Computed values

Formula	Space group	System	experiment	Method	Remark	Result
gray tin (Sn)	-	(001) face, 4.9 Å film, hydrogen-capped	-	DFT-PBEsol	-	distance between the film's outermost nuclei other than H 3.162 Å; shortest distance between two atoms other than H 2.800 Å
HfZrSe2Te2	P3m1	neutral selenium vacancy (next to 3 Zr), 24-atom cell	-	r2SCAN+D3(BJ)	-	density of states within about 0.4 eV of the Fermi level 0.316 states/eV per atom
FePtNi2	P-6m2	(11-20) face, 5.3 Å film	-	DFT-PBE	-	surface energy 2.0 J/m²
Pb2SnSiO6	R-3	-	-	DFT-PBEsol	-	hole mass (harmonic mean over directions) 0.687 m_e; energy of mixing from PbSnO3 and PbSiO3 in the R3c structure -16.43 meV/atom
LaLuSi2O7	C2	aluminum at the silicon position, 25% Al	-	DFT-PBEsol	-	lattice constant a 7.047 Å; lattice constant b 9.027 Å; lattice constant c 4.774 Å; mean distance from the doped site to its 4 nearest neighbours 1.763 Å; change in volume per atom 1.296 %
BN	P-6m2	two-dimensional (2D) nanosheet, 2 layers	-	SCAN	doubtful	ionization potential 6.1 eV
Sc2S3	C2/m	(010) face, 5.5 Å film	bulk Sc2S3 (Fddd): band gap 2.8 eV	r2SCAN+rVV10	-	calculated band gap 1.8 eV
WMoGe2Si2	P4mm	neutral Ge vacancy (next to 1 Mo, 5 Si and 4 W), 24-atom cell, from the pure elements	-	PET-OMAD-S (machine-learned potential)	-	formation energy 1.9 eV
Cr4GaAlC2	P-6m2	-	-	DFT-PBEsol	-	density of states within about 0.4 eV of the Fermi level 0.859 states/eV per atom
La2O3	P6/mmm	neutral lanthanum vacancy, 30-atom cell	-	DFT-PBE	doubtful: the moment doesn't fit the electron count, so bands are partly filled on this k-mesh	net spin moment of the cell 2.222 μB; largest spin moment on one atom 0.138 μB
TaMoSSe3	P3m1	phosphorus at the selenium position (site 2 of 3), 1 in 12	-	PBE+D3(BJ)	-	lattice constant a 3.319 Å; lattice constant c 12.33 Å; mean distance from the doped site to its 3 nearest neighbours 2.442 Å; change in volume per atom -1.444 %
L21 NbRu2Al	-	lead at the aluminum position, 1 in 8	-	SCAN	doubtful: it includes the strain energy of another functional's geometry	substitution energy 3.7 eV
Mg2Si2As3P	C2	-	-	DFT-PBEsol	doubtful	mean electronic relative permittivity 9.926; long-wavelength refractive index (mean over directions) 3.151
chalcopyrite AgAlTe2	-	(110) face, 13.2 Å film	-	DFT-PBEsol	doubtful: it includes the strain energy of another functional's geometry	surface energy 0.3 J/m²
Ge3Sn3N8	C2	-	-	DFT-PBEsol	-	lattice constant a 9.976 Å; lattice constant b 7.181 Å; lattice constant c 6.974 Å; β of the conventional cell 133.7 °
Ga5AlAs6	P3m1	neutral Al interstitial, 36-atom cell, from the pure elements	-	DFT-PBEsol	doubtful	formation energy 1.6 eV
In2Te5	Cmc21	two-dimensional (2D) nanosheet, 2 layers	-	PBEsol+D3	-	calculated band gap 0.9 eV
PbF2	Fm-3m	(111) face, 10.2 Å film	-	optB88-vdW	doubtful: the cell isn't fully relaxed	surface energy 0.4 J/m²
W4Se5S3	Cm	phosphorus at the selenium position (site 3 of 5), 1 in 10	-	PBE+D3(BJ)	-	lattice constant a 25.37 Å; lattice constant b 3.236 Å; lattice constant c 5.595 Å; mean distance from the doped site to its 3 nearest neighbours 2.413 Å; change in volume per atom -1.522 %
InGaS2	Pmn21	(100) surface, 3.8 Å film	-	WC	-	electron affinity 4.3 eV
TaVO5	P21/m	-	TaVO5 (Pnma): volume 16.19 Å³/atom (diffraction)	CHGNet 0.3.0 (machine-learned potential)	-	volume 13 Å³ per atom
NbMoAs4	C2/m	-	-	DFT-PBE	-	density of states within about 0.2 eV of the Fermi level 0.572 states/eV per atom
Bi2BrICl4	-	two-dimensional (2D) nanosheet	-	HSE06@PBE	doubtful	ionization potential 7.8 eV
GaN	-	(110) film, about 8 Å thick, with In for the outermost Ga	-	DFT (LDA)	-	work function 4.9 eV